DFT results

We ran r2SCAN+U on TaV2MoO6 in R3, rhombohedral and found that its band-gap shift per unit pressure is -8.6 meV/GPa, its computed band-gap deformation potential dE_g/d ln V is 1.57 eV, its computed hydrostatic deformation potential of the lowest direct gap (dE/d ln V) is 1.46 eV, its logarithmic derivative of the magnetic moment with respect to volume is 0.49 and its K is 183 GPa.
When AgCuIn2Sn2S8 in Imm2, orthorhombic is calculated with r²SCAN, the band-gap shift per unit pressure is 52.1 meV/GPa, the computed band-gap deformation potential dE_g/d ln V is -3.84 eV, the computed hydrostatic deformation potential of the lowest direct gap (dE/d ln V) is -4.08 eV and the K is 73.7 GPa.
When TlNO3-III in Pnma is calculated with r²SCAN, the band-gap shift per unit pressure is -19.8 meV/GPa, the computed band-gap deformation potential dE_g/d ln V is 0.57 eV, the computed hydrostatic deformation potential of the lowest direct gap (dE/d ln V) is 0.53 eV and the K is 28.5 GPa. Measurements on it find a bulk modulus of 23.5 GPa.
When VSbO4 in Pnna is calculated with r²SCAN, the band-gap shift per unit pressure is -35.6 meV/GPa, the computed band-gap deformation potential dE_g/d ln V is 2.81 eV, the computed hydrostatic deformation potential of the lowest direct gap (dE/d ln V) is 3.98 eV and the K is 78.9 GPa.
When La3NiAlS7 in P6_3, hexagonal is calculated with r²SCAN, the band-gap shift per unit pressure is -35.0 meV/GPa, the computed band-gap deformation potential dE_g/d ln V is 2.01 eV, the computed hydrostatic deformation potential of the lowest direct gap (dE/d ln V) is 0.99 eV, the logarithmic derivative of the magnetic moment with respect to volume is 0.18 and the K is 57.4 GPa.
We ran r2SCAN+rVV10 on CrH16C8O2Br2 in P-1, triclinic and found that its band-gap shift per unit pressure is -125 meV/GPa, its computed band-gap deformation potential dE_g/d ln V is 2.04 eV, its computed hydrostatic deformation potential of the lowest direct gap (dE/d ln V) is 2.04 eV, its logarithmic derivative of the magnetic moment with respect to volume is 0.08 and its K is 16.3 GPa.
We ran r²SCAN on Ag2ScGaS4 in I-4 and found that its band-gap shift per unit pressure is 2.7 meV/GPa, its computed band-gap deformation potential dE_g/d ln V is -0.17 eV, its computed hydrostatic deformation potential of the lowest direct gap (dE/d ln V) is -1.82 eV and its K is 63.8 GPa.
When NaBa3NbO6 in R-3c is calculated with r²SCAN, the band-gap shift per unit pressure is 14.5 meV/GPa, the computed band-gap deformation potential dE_g/d ln V is -1.34 eV, the computed hydrostatic deformation potential of the lowest direct gap (dE/d ln V) is -1.34 eV and the K is 92.2 GPa.
We ran r2SCAN+rVV10 on anti-CdCl2-type Cs2O in R-3m, rhombohedral and found that its band-gap shift per unit pressure is 369 meV/GPa, its computed band-gap deformation potential dE_g/d ln V is -5.17 eV, its computed hydrostatic deformation potential of the lowest direct gap (dE/d ln V) is -6.00 eV and its K is 14.0 GPa.
When Cs3Sb2Br9 in P-3m1, trigonal is calculated with r2SCAN+rVV10, the band-gap shift per unit pressure is -124 meV/GPa, the computed band-gap deformation potential dE_g/d ln V is 1.95 eV, the computed hydrostatic deformation potential of the lowest direct gap (dE/d ln V) is 1.95 eV and the K is 15.7 GPa. Experimentally, Cs3Sb2Br9 (P-3m1) has a bulk modulus of 13.1 GPa (trigonal layered halide perovskite, powder, high-pressure synchrotron XRD).
When C14H10Br2HgN4S2 in C2/c, monoclinic is calculated with r2SCAN+rVV10, the band-gap shift per unit pressure is -75.0 meV/GPa, the computed band-gap deformation potential dE_g/d ln V is 0.99 eV, the computed hydrostatic deformation potential of the lowest direct gap (dE/d ln V) is 0.75 eV and the K is 13.2 GPa.
When CH5MnO4P in Pnma, orthorhombic is calculated with r2SCAN+rVV10, the band-gap shift per unit pressure is 38.0 meV/GPa, the computed band-gap deformation potential dE_g/d ln V is -0.74 eV, the computed hydrostatic deformation potential of the lowest direct gap (dE/d ln V) is -1.24 eV, the logarithmic derivative of the magnetic moment with respect to volume is 0.01 and the K is 19.5 GPa.